Computed values

We ran DFT (PBEsol) on RbNaTl2BrCl3 (Pm) and found that its frequency of the lowest Γ-point optical mode (negative values denote imaginary frequencies) is 26.09 cm^-1, its average ε∞ is 3.390 and its static refractive index n(0) averaged over directions is 1.841.
We ran PBEsol+D3(BJ) on Cd2 Hg2 Se3 Te1 (Pm) and found that its mean atomic volume is 29 Å³/atom.
We ran HSE06 hybrid DFT on VCrNi8 (P4/m) and found that its incompressibility is 234 GPa.
When 2H-Si (+0.75% biaxial strain in the (0001) plane) is calculated with r2SCAN meta-GGA, the perpendicular strain ε⊥ along the (0001) normal is -0.225 %.
When Ag1 Ni1 Ti4 (P4/mmm) is calculated with PET-OMat-S (machine-learned potential), the polycrystalline shear modulus in the Voigt-Reuss-Hill approximation is 55.66 GPa, the modulus of elasticity (Hill average) is 144.7 GPa, the single-crystal elastic constant C11 is 194.5 GPa, the single-crystal elastic constant C12 is 65.75 GPa, the single-crystal elastic constant C13 is 100.1 GPa and the single-crystal elastic constant C33 is 162.3 GPa.
We ran BEEF-vdW on Ti3Nb2Au (P4/mmm) and found that its mean atomic volume is 17 Å³/atom.
When As6 Ga1 In5 (P-4m2) is calculated with r2SCAN meta-GGA, the theoretical density is 5.503 g cm⁻³, the mean nearest-neighbor separation is 2.603 Å, the unit-cell edge length a is 4.266 Å, the unit-cell parameter c is 18.13 Å and the mean bond length between the As site and its 4 nearest neighbours is 2.615 Å.
We ran PET-MAD-S 1.6 (machine-learned potential) on LiNbO3-type LiTaO3 and found that its mean atomic volume is 10 Å³/atom. As measured, it has a volume of 10.56 Å³/atom (diffraction).
When BaIrRhP2 (I-4m2) is calculated with r²SCAN-L, the computed E_gap is 0.0 eV.
We ran DD-PBE0+SOC on As1 I1 Sr2 (R-3m) (-1.5% uniaxial strain along [1-100]) and found that its computed E_gap is 2.4 eV.
We ran DFT (PBEsol) on Ag1 Ba1 Ga1 Pd1 (R3m) and found that its electrical resistivity at 300 K is 24 μΩ·cm.
When ordered MgTe0.25Se0.75 (Pm-3m) (+2% biaxial strain in the (111) plane, other dimensions held) is calculated with r2SCAN meta-GGA, the computed minimum direct band gap is 1.675 eV.
When Ti3AsN2 (P63/mmc) is calculated with MACE-MPA-0 (machine-learned potential), the incompressibility is 201 GPa.
We ran r2SCAN meta-GGA on As3 Ga5 P1 Sb1 (R3m) and found that its unit-cell edge length a is 4.044 Å, its unit-cell parameter c is 49.59 Å, its theoretical density is 5.151 g cm⁻³ and its mean nearest-neighbor separation is 2.445 Å.
We ran DFT (PBEsol) on Fe1 La2 O6 Zn1 (R-3) (at 20 GPa) and found that its frequency of the lowest Γ-point optical mode (negative values denote imaginary frequencies) is 77.45 cm^-1.
We ran MACE-MPA-0+D3(BJ) (machine-learned potential) on Al2 Na2 S3 Se1 (C2) and found that its polycrystalline shear modulus in the Voigt-Reuss-Hill approximation is 10.63 GPa, its modulus of elasticity (Hill average) is 29.11 GPa, its Hill-averaged Poisson ratio is 0.369, its polycrystalline longitudinal elastic wave velocity vl is 4.497 km/s, its aggregate shear-wave velocity VS is 2.048 km/s and its Debye temperature from elastic constants is 243.3 K.